Simulation summary

formula	symmetry	case	expt.	functional	remark	result
ordered In$_{0.5}$Al$_{1.5}$NAs	P3m1, trigonal	-	-	GGA-PBEsol	-	density of states within about 0.2 eV of the Fermi level 0.110 states/eV per atom
Sr$_2$Cu	Fm-3m, cubic	constrained to the Sr$_2$Rh lattice	-	GGA-PBEsol	doubtful: the average over energy may be far from the value at the Fermi level itself, and can even change the other way	density of states within about 0.2 eV of the Fermi level 1.048 states/eV per atom
Li$_8$Al	I4/mmm, tetragonal	constrained to the Ag$_8$Al lattice	-	GGA-PBEsol	doubtful	density of states within about 0.2 eV of the Fermi level 0.383 states/eV per atom
Os$_2$O$_5$	C2/m, monoclinic	-	-	rSCAN	-	density of states within about 0.2 eV of the Fermi level 0.320 states/eV per atom
IrAl$_5$	Pmmm, orthorhombic	-	-	GGA-PBEsol	-	density of states within about 0.2 eV of the Fermi level 0.374 states/eV per atom; Drude plasma energy (mean over directions) 7.458 eV; resistivity times mean free path, ρλ (mean over directions) 8.680 10⁻¹⁶ Ω m²
LaAgTe	P4/nmm	-1.5% uniaxial strain along [100]	-	r²SCAN	-	density of states within about 0.2 eV of the Fermi level 0.231 states/eV per atom; energy relative to the unstrained cell 0.954 meV/atom; uniaxial stress, positive in tension -0.652 GPa
Ti$_3$MoSi$_2$	Fmm2, orthorhombic	-	-	GGA-PBEsol	-	density of states within about 0.2 eV of the Fermi level 0.762 states/eV per atom
V$_2$IrC	R3m, rhombohedral	-	-	r²SCAN	-	density of states within about 0.2 eV of the Fermi level 0.505 states/eV per atom; mean Fermi velocity 3.194 10⁵ m/s
AuCu$_6$Si	P-6m2, hexagonal	-	-	AM05	doubtful	density of states within about 0.2 eV of the Fermi level 0.331 states/eV per atom
Mg$_3$Ni$_2$Cu	Cmmm, orthorhombic	-	-	v2-sregTM	doubtful	density of states within about 0.2 eV of the Fermi level 0.450 states/eV per atom
MoCu$_2$Al	P6$_3$/mmc, hexagonal	-	-	LDA (VWN)	-	density of states within about 0.2 eV of the Fermi level 1.144 states/eV per atom; spin polarisation near the Fermi level 2.98 %; largest spin moment on one atom 0.099 μB
Nb$_2$SnSSe$_5$	P3m1, trigonal	-	-	r²SCAN+D3(BJ)	-	density of states within about 0.2 eV of the Fermi level 0.510 states/eV per atom
Cu3Au-type TaIr$_3$	-	pressurized to 8 GPa	-	rMS-RPBEl	-	density of states within about 0.2 eV of the Fermi level 0.330 states/eV per atom; mean Fermi velocity 6.499 10⁵ m/s
HfMnCuRh	F-43m, cubic	-	-	vdW-DF-cx+SOC	-	density of states within about 0.2 eV of the Fermi level 0.769 states/eV per atom; largest spin moment on one atom 3.654 μB; largest orbital moment on one atom, in size 0.021 μB
D03 Fe$_3$Ge	-	uniaxial ε_[111] = +2.4%, ε$_⊥$ = 0	unstrained Fe3Ge (Pm-3m): ordered moment = 2.2 μB (for Fe, by magnetisation measurements)	HSE	-	density of states within about 0.2 eV of the Fermi level 0.436 states/eV per atom; spin polarisation near the Fermi level -50.43 %; largest spin moment on one atom 3.005 μB; energy relative to the unstrained cell -15.05 meV/atom; uniaxial stress, positive in tension -0.983 GPa
ZrGaSe	P4/nmm, tetragonal	-	-	r²SCAN	-	density of states within about 0.2 eV of the Fermi level 0.477 states/eV per atom
BaPtSnGe$_2$	I4mm, tetragonal	-	-	r²SCAN	-	density of states within about 0.2 eV of the Fermi level 0.362 states/eV per atom; Drude plasma energy (mean over directions) 4.967 eV; Drude plasma energy (in the basal plane) 5.355 eV; Drude plasma energy (along c) 4.083 eV; resistivity times mean free path, ρλ (mean over directions) 17.02 10⁻¹⁶ Ω m²; resistivity times mean free path, ρλ (in the basal plane) 15.13 10⁻¹⁶ Ω m²
HfTi$_2$Rh$_2$NiAl$_3$	Amm2, orthorhombic	-	-	r²SCAN	-	density of states within about 0.2 eV of the Fermi level 0.356 states/eV per atom
ordered Sr$_{0.5}$Ca$_{0.5}$Ag	Fm-3m, cubic	-	-	optPBE-vdW	-	density of states within about 0.2 eV of the Fermi level 0.811 states/eV per atom; mean Fermi velocity 5.571 10⁵ m/s
CaPtCu$_2$	R3m, rhombohedral	-	-	HSE	-	density of states within about 0.2 eV of the Fermi level 0.288 states/eV per atom; mean Fermi velocity 8.074 10⁵ m/s
CaCu3B	P-6m2	-	-	r²SCAN+SOC	-	density of states within about 0.2 eV of the Fermi level 0.406 states/eV per atom
Mg$_5$Y	Cmmm, orthorhombic	sheared by +2.4% between the [001] and [100] axes	-	AM05	-	density of states within about 0.2 eV of the Fermi level 0.605 states/eV per atom
Sc$_4$HfCu	P4/mmm, tetragonal	constrained to the Sc$_4$HfAg lattice	-	HSE	-	density of states within about 0.2 eV of the Fermi level 0.738 states/eV per atom
MgPd$_2$Al	Fm-3m, cubic	-	-	HSE03	-	density of states within about 0.2 eV of the Fermi level 0.320 states/eV per atom; mean Fermi velocity 10.78 10⁵ m/s